Calculated properties

Crystal	Space group	Case	experimental value	Method	Remark	Calculated bandgap [eV]
Zn₃S₂Se	No. 186	at 4 GPa	-	DFT (LDA)	-	1.62
GdKS₂	No. 166	-	GdKS2 (R-3m): band gap 3.76 eV (doped, band edge in photoluminescence excitation)	DFT (LDA)	-	1.57
LiZrPdAl	F-43m	-	-	DFT-HSE06	-	1.08
In₃Ga₂P₄As	No. 119	at 6 GPa	-	DFT-HSE06	-	1.87
NbW₃Ni₄Ge₄	No. 6	+1.5% biaxial strain in the (001) plane	-	r2SCAN+rVV10+SOC	-	0.00
V₅Si	No. 65	+2% biaxial strain in the (001) plane	-	rMS-RPBEl	-	0.00
Cd₃SeTe₂	No. 5	on the lattice of Hg3SeTe2	-	DFT-r2SCAN	-	0.22
Nb₂Se	No. 129	-1% biaxial strain in the (001) plane	-	HSE06+D3(BJ)	-	0.00
Cu₂HgGeSeTe₃	No. 8	on the lattice of Cu2HgGeSTe3	-	DFT-HSE06	doubtful	0.33
C₆H₁₀BrNPbS₂	No. 2	-	-	DD-PBE0	-	4.93
Hf₂TiGeO₈	No. 65	-	-	DD-RSH-CAM	-	4.44
Ti₃NiS₆	No. 148	-1.5% uniaxial strain along [1-100]	unstrained Ni0.3333TiS2 (alloy): band gap 0 eV (a metal, no gap)	DFT-r2SCAN	-	0.00
Ti3Ru2Fe	P4/mmm	at 6 GPa	-	DFT-r2SCAN	-	0.00
hcp Co	No. 194	spins parallel	Co (P63/mmc): band gap 0 eV (a metal, no gap)	AM05	-	0.00
Sr3Ta2TiO9	P-3m1	-2.4% uniaxial strain along [11-20]	-	DFT-PBEsol	-	0.00
Ba3Mn2S6	I4/mmm	spins ferromagnetic	-	DFT-r2SCAN	-	0.00